orthorhombic ordered Mg0.4Hg0.6O (Imm2) / r2SCAN / calculated lowest direct band-gap energy E_dir 0.600 eV
cubic Co9S8 (cobalt sulfide) (Fm-3m), +0.75% biaxial strain in the (110) plane / r2SCAN / density ρ 5.648 g/cm3 / average nearest-neighbour interatomic distance 2.132 Å / smallest first-neighbour distance of sulfur 2.086 Å / longest S–X distance (X = first-shell neighbor) 2.348 Å / relative change in the (110) interplanar spacing -0.588 % [observed: unstrained Co9S8 (cobalt pentlandite, Fm-3m): density = 5.22 g/cm³ (natural mineral, some Fe and Ni replacing Co)]
trigonal Y2GaScN4 (yttrium gallium scandium nitride) (P3m1), at 3 GPa / PBE / lattice parameter a 3.722 Å / c lattice constant 10.09 Å / density ρ 4.781 g/cm3 / average nearest-neighbour interatomic distance 2.094 Å / mean Sc-site bond distance (CN = 4) 2.139 Å
hexagonal ordered Si0.5Ge0.5 (P-6m2), +0.8% biaxial strain in the (0001) plane / r2SCAN / calculated E_g 0.60 eV [observed: Si0.5Ge0.5 (alloy, amorphous): optical gap = 1.45 eV (film, hydrogenated a-Si,Ge:H, about 50 at.% Ge, glow discharge, Tauc plot)]
tetragonal SrPbHf2O6 (strontium lead hafnium oxide) (P4/mmm) / PBEsol / average volume per atom 13.8 A^3/atom
monoclinic In6N5P (Cm) / PET-OMat-S (machine-learned potential) / wavenumber of the lowest-lying optical phonon at the Brillouin zone centre (negative if imaginary) 52.39 cm-1
hexagonal NiCu intermetallic (P-6m2), on the lattice of NiPt / PBEsol / c-axis resistivity scaling figure of merit (ρ_0λ) 14.06 10⁻¹⁶ Ω m²
monoclinic CdMnSe2 (cadmium manganese selenide) (Pm), +3% biaxial strain in the (100) plane / LDA / net magnetic moment μ 0.00 μB per atom
Ag / LDA / density of states within about 0.2 eV of the Fermi energy 0.251 states/eV per atom / ⟨v_F⟩ 14.71 10⁵ m/s / G_VRH 44.26 GPa / VRH Young's modulus 121.1 GPa / elastic constant C11 177.8 GPa / elastic constant C12 139.8 GPa [observed: shear modulus = 30.3 GPa (293 K, isotropic aggregate), Young's modulus = 82.7 GPa (293 K, isotropic aggregate), C11 = 124 GPa (single crystal, 300 K), C12 = 89.4 GPa (single crystal)]
monoclinic ScLuTa2O8 (scandium lutetium tantalum oxide) (P2) / SCAN (remark: doubtful: the cell isn't fully relaxed) / hole effective mass (harmonic mean over directions) 2.326 m_e
Heusler Co2MnSi (Fm-3m) / PBEsol / bulk modulus B 245 GPa
tetragonal ZnSnO2 (zinc tin oxide) (P4mm) / r2SCAN+D3(BJ) / hole effective mass (harmonic mean over directions) 2.007 m_e
rhombohedral BiAlO3 (R3c), -1.5% biaxial strain in the (0001) plane / LDA / calculated lowest direct band-gap energy E_dir 2.726 eV
trigonal InBNP (P3m1) / PBEsol / average volume per atom 13.7 A^3/atom
La2TiNiO6 (P4/mmm) / CHGNet 0.3.0 (machine-learned potential) / G_VRH 52.42 GPa / VRH Young's modulus 142.1 GPa / elastic constant C11 296.1 GPa / elastic constant C12 101.9 GPa / elastic constant C13 105.7 GPa / elastic constant C33 261.8 GPa
monoclinic Cu2SnTe3 (copper tin telluride) (Cc) / r2SCAN / density ρ 6.057 g/cm3 / average nearest-neighbour interatomic distance 2.607 Å / lattice parameter a 7.500 Å / b-axis length 12.97 Å / c lattice constant 7.517 Å / cell angle beta (conventional cell) 109.5 degrees [observed: Cu2SnTe3 (cubic, F-43m): density = 6.28 g/cm³ (calculated from X-ray cell)]